DFT (PBEsol) run on L12 Al₃Lu, +1% isotropic strain within the (001) plane finished: crystal density = 5.800 g/cm^3, mean nearest-neighbor separation = 2.951 Å, shortest Lu–neighbor distance in the first coordination shell = 2.951 Å, longest center-to-vertex distance in the Lu coordination polyhedron = 2.974 Å, strain perpendicular to the (001) plane = -0.555 %
r2SCAN meta-GGA run on Al₅PAs₄ (Cm, #8) finished: crystal density = 3.453 g/cm^3, mean nearest-neighbor separation = 2.425 Å, lattice constant a = 13.22 Å, length of lattice vector b = 3.988 Å, c = 9.762 Å, β (conventional cell) = 119.5 °
DFT (PBEsol) run on CuAl2-type Ta2Ni (I4/mcm) finished: crystal density = 15.30 g/cm^3, mean nearest-neighbor separation = 2.543 Å, lattice constant a = 6.161 Å, c = 4.808 Å, average distance from the Ta site to its 15 nearest neighbors = 2.966 Å [measured: a = 6.197, c = 4.86 Å (diffraction)]
DFT (PBEsol) run on SnTi₂SrO₆ (P4/mmm, #123) finished: crystal density = 5.573 g/cm^3, mean nearest-neighbor separation = 2.110 Å, lattice constant a = 5.512 Å, c = 3.904 Å, average distance from the Sr site to its 12 nearest neighbors = 2.750 Å
DFT (PBE) run on ZrHfGe₂O₈ (Cm, #8) finished: crystal density = 5.947 g/cm^3, mean nearest-neighbor separation = 1.938 Å, lattice constant a = 10.90 Å, length of lattice vector b = 3.867 Å, c = 7.694 Å, β (conventional cell) = 110.8 °
DFT-LDA run on AuCo₃La₂Si₄ (P4̄m2, #115) finished: crystal density = 7.909 g/cm^3, mean nearest-neighbor separation = 2.498 Å, lattice constant a = 4.013 Å, c = 9.962 Å, average distance from the Co site to its 4 nearest neighbors = 2.324 Å
PBE+D3(BJ) run on TiSSe (P3̄m1, #164) finished: crystal density = 4.596 g/cm^3, mean nearest-neighbor separation = 2.477 Å, lattice constant a = 3.413 Å, c = 11.39 Å, average distance from the Ti site to its 6 nearest neighbors = 2.477 Å
DFT (PBEsol) run on zinc-blende ZnS (F4̄3m, #216), +0.8% isotropic strain within the (001) plane finished: crystal density = 4.180 g/cm^3, mean nearest-neighbor separation = 2.325 Å, shortest S–neighbor distance in the first coordination shell = 2.325 Å, longest center-to-vertex distance in the S coordination polyhedron = 2.325 Å, strain perpendicular to the (001) plane = -0.974 % [measured: unstrained ZnS (sphalerite, F-43m): density 4.04 g/cm³ (CVD material)]
DFT (PBE) run on AgKO (F4̄3m, #216) finished: crystal density = 4.681 g/cm^3, mean nearest-neighbor separation = 2.658 Å, lattice constant a = 6.138 Å, average distance from the K site to its 4 nearest neighbors = 2.658 Å [measured: AgKO (tetragonal, I-4): density 4.04 g/cm³ (X-ray density)]
rev-vdW-DF2 run on Ca₂Si₂S₃Te₃ (C2/m, #12) finished: crystal density = 4.165 g/cm^3, mean nearest-neighbor separation = 2.544 Å, lattice constant a = 16.93 Å, length of lattice vector b = 3.923 Å, c = 8.150 Å, β (conventional cell) = 115.0 °
PBE+D3(BJ) run on LaSbAs2I2 (Pmm2), at 4 GPa finished: crystal density = 6.399 g/cm^3, mean nearest-neighbor separation = 2.874 Å, mean distance between the As site and its first-shell neighbors = 2.889 Å
DFT (PBEsol) run on rock-salt TlBr finished: crystal density = 6.750 g/cm^3, mean nearest-neighbor separation = 3.270 Å, lattice constant a = 6.540 Å, average distance from the Br site to its 6 nearest neighbors = 3.270 Å [measured: TlBr (Fm-3m): a = 6.56 Å (film); TlBr (phase not stated): density 7.6623 g/cm³ (single crystal, 100 K)]